DFT results

Within rev-vdW-DF2, Ga4TeSeS2 (space group Cm) is found to have a calculated bandgap energy of 0.78 eV.
Within HSE06 hybrid DFT, HfNiSi2 (space group P21/m) is found to have a calculated bandgap energy of 0.00 eV.
Within HSEsol, the (010) surface plane of LiAlSe2 (space group Pna21, orthorhombic) (d_slab = 4.1 Å) is found to have a calculated bandgap energy of 3.72 eV. Experiment gives bulk LiAlSe2 (Pna21) a band gap of 3.6 eV (powder, optical band gap).
Within DFT (PBEsol), the (100) surface plane of Ga5N2P3 (space group Imm2, orthorhombic) (d_slab = 7.1 Å) is found to have a calculated bandgap energy of 1.48 eV.
Within HSE06 hybrid DFT, MgLa2Al (space group P4/mmm, tetragonal) is found to have a calculated bandgap energy of 0.00 eV.
The (100) surface plane of ZrFe4Si2 (space group P42/mnm, tetragonal) (d_slab = 10.3 Å) was studied in HSE06 hybrid DFT, where its calculated bandgap energy equals 0.00 eV.
Within WC, the (001) surface of InAs (space group P42/mnm) (10.8 Å film) is found to have a calculated bandgap energy of 0.18 eV. As measured, bulk InAs (phase not stated) has a band gap of 0.36 eV (300 K, thermal band gap).
The (110) surface plane of SrLa4Se5 (space group I4/mmm, tetragonal) (d_slab = 12.1 Å) was studied in vdW-DF3-opt1, where its calculated bandgap energy equals 0.00 eV.
The (100) surface of BaPd2GeAs (space group I4/mmm) (6.6 Å film) was studied in HSE06 hybrid DFT, where its calculated bandgap energy equals 0.00 eV.
A sheet of ZrSnSe4 (space group P21/m) (2 layers) was studied in r2SCAN+rVV10, where its calculated bandgap energy equals 0.94 eV.
HfTiSnS6 (space group Cm) was studied in HSE06+D3(BJ), where its calculated bandgap energy equals 1.29 eV.
Within DFT-LDA, the (100) surface plane of RuFeIr3 (space group C2/m, monoclinic) (d_slab = 9.7 Å) is found to have a calculated bandgap energy of 0.00 eV.